Simulation summary

At the DFT-r2SCAN level, a (100)-oriented GeW2O8 surface (P2/c) (remark: perhaps lowered by a distortion) shows a surface energy σ of 0.56 J/m².
According to r²SCAN+rVV10, Ca3Ni2Sn7 (Cmmm) (wavelength: 2000, thickness: 10) has a colour coordinate b* of -6, a CIE 1976 a,b chroma of 7, a flat-surface solar absorptance of 38 %, a T_vis (daylight, 10 nm thick film) of 27 %, a width of the hyperbolic energy window of 0.00 eV and a reflectivity difference ΔR between polarisations at λ = 2000 nm of 14 points.
At the DFT-HSE06 level, aluminium monosulfide (R3m) shows a V/N of 24.5 Å^3/atom.
At the DFT-r2SCAN level, PbPd3O6 (Cmmm) (remark: the magnetic order is undecided) shows a maximum atomic magnetic moment μ_max of 0.08 μB, a Js of 0.05 T, a magnitude of the spin polarisation P at the Fermi energy of 16 % and an energy advantage of parallel spin alignment over the best alternative arrangement of 2 meV per magnetic atom.
At the DFT-HSE06 level, ordered Hg0.8Cd0.2Se (I-4m2) (remark: without spin-orbit coupling) shows a computed band gap of 0.12 eV.
According to AMSET without the carriers' screening of phonons (r²SCAN's bands fitted to HSE06's, with spin-orbit coupling), ordered AgInSe0.5S1.5 (C2) has a μn at 600 K from AMSET of 128 cm2/V·s, an AMSET power factor at 600 K and optimal electron doping of 4.5 μW/(cm K²), an AMSET thermopower at n = 10¹⁹ cm⁻³ and T = 600 K of -169 uV/K, a maximum figure of merit zT under electron doping at 600 K using an assumed lattice thermal conductivity of 0.22, an AMSET electron mobility along the second-best axis at 600 K of 129 cm2/V·s and a 1/τ_POP (electrons, pure crystal, 600 K) of 72.9 per ps.
At the DFT-HSE06 level, Al2Te2Se (Imm2) shows a computed direct band gap of 2.71 eV and a computed band gap including spin-orbit coupling of 2.59 eV.
At the Boltzmann equation in r²SCAN+rVV10 level, 2H-SnS2 (P-3m1) shows a Wigner coherence term as a fraction of the total lattice thermal conductivity at 300 K (r2SCAN, Boltzmann transport) of 1.00 %, a ratio of κL in the most conductive direction to that in the least conductive at 300 K (Boltzmann transport, r²SCAN) of 6.95, a lowest directional κL at 300 K (r2SCAN, phonon BTE) of 2.32 W/mK, a mean fractional phonon linewidth at T = 300 K from r²SCAN Boltzmann transport calculations of 1.90 % and an isotropic average of the lattice thermal conductivity tensor at 300 K (Boltzmann transport, r2SCAN meta-GGA) of 11.54 W/mK. As measured, SnS2 (P-3m1) has a thermal conductivity of 3.45 W/(m K) (nanostructure, 16 nm, in the basal plane, 295 K, microfabricated thermoelectric measurement platform).
According to vdW-DF-cx, InGeTe3 (R-3) has a V/N of 30.9 Å^3/atom.
According to linear response in r²SCAN, Mg3TiNi2 (Fd-3m) has a total EPC strength of 0.19.
According to r²SCAN+U, NbVO4 (P21/c) has an enthalpy of formation of -2.81 eV/atom.
According to r²SCAN+rVV10, a (010)-oriented NaSn4Te5 surface (Immm) has a surface energy σ of 0.35 J/m².
At the DFT-r2SCAN level, neptunium monoantimonide (P4/mmm) shows a density of 10.62 g/cm3, a decomposition energy ΔEd (compound minus competing phases) of 193 meV atom⁻¹, an atomization energy per atom of 4.24 eV/atom and a DOS at the Fermi level of 0.69 per eV per atom.
According to DFT-r2SCAN, a (11-20)-oriented Hf3Ti2Al3 surface (P63/mcm) has a surface energy σ of 2.16 J/m².
At the DFT-HSE06 level, thallous thiocarbonate (C2/c) shows a computed band gap of 2.87 eV.
At the DFT-r2SCAN level, Ag2TiIn (Fm-3m) shows a bulk elastic modulus of 103 GPa.
According to DFT-r2SCAN, UMn (I213) has a maximum atomic magnetic moment μ_max of 3.11 μB, a Js of 0.39 T and a magnitude of the spin polarisation P at the Fermi energy of 38 %.
According to r²SCAN+rVV10, a (103)-oriented ordered In0.5Ga0.5Bi surface (P-4m2) has a surface energy σ of 0.41 J/m².
According to DFT (LDA), a (211)-oriented Ti6IrGa surface (Pm-3) has a work function of 4.07 eV.
According to r²SCAN+rVV10, ordered AgIn0.5Ga0.5Te2 (I-4) has a net spin moment of 0.00 μ_B/atom.
At the DFT-HSE06 level, Hf3GeO8 (I-42m) shows a V/N of 10.8 Å^3/atom.
At the r²SCAN with independent particles and HSE06's gap, where absorption reaches 1 per μm level, ordered Mg0.5Zn0.5S (P-4m2) shows an optical absorption edge taken at α = 1 μm⁻¹ of 3.83 eV.
At the r²SCAN+rVV10 level, Ba2ZnIn7 (P4mm) shows a width of the hyperbolic energy window of 0.02 eV, a CIE 1976 a,b chroma of 3, a L* of 82, a CIELAB a* of -1, a colour coordinate b* of -3 and a smallest principal value of ħω_p of 2.26 eV.
At the r²SCAN+rVV10 level, K2Ce2Se5 (Cmce) shows a modulus of rigidity of 19 GPa and an E of 49 GPa.
At the DFT-r2SCAN level, a (221)-oriented perovskite-type PrRh3B surface shows a surface energy σ of 2.08 J/m².
At the DFT-r2SCAN level, ordered Sr0.8Ca0.2O (R-3m) shows a net spin moment of 0.00 μ_B/atom.
At the DFT-r2SCAN level, U2PtC2 (I4/mmm) shows a density of 14.55 g/cm3, a decomposition energy ΔEd (compound minus competing phases) of 0 meV atom⁻¹, an atomization energy per atom of 6.86 eV/atom and a DOS at the Fermi level of 0.63 per eV per atom.
At the DFT-r2SCAN level, DyPd8P2 (C2/m) (remark: 4f moments left out) shows a net spin moment of 0.00 μ_B/atom.
According to DFT-r2SCAN, a (001)-oriented Nb2V2C3 surface (C2/m) has a surface energy σ of 2.38 J/m².
According to G0W0@r²SCAN, LiZrSe2 (P-3m1) has an excited-electron lifetime at 2 eV from one-shot GW of 1.8 fs, a G0W0 electron inelastic mean free path at 2 eV of 0.8 nm, a G0W0 electron inelastic mean free path at 5 eV of 1.2 nm, a hot-hole lifetime at 2 eV (G0W0) of 13.9 fs and a hole λ_inel (2 eV, G₀W₀) of 6.8 nm.
According to r²SCANh, AgHg2BS4 (Pmn21) has a computed direct band gap of 1.60 eV, a computed band gap including spin-orbit coupling of 1.59 eV, a density of 6.49 g/cm3 and a decomposition energy ΔEd (compound minus competing phases) of 27 meV atom⁻¹.
According to r²SCAN+rVV10, YNi2Ga2 (I4/mmm) (remark: the magnetic order is undecided) has a net spin moment of 0.00 μ_B/atom.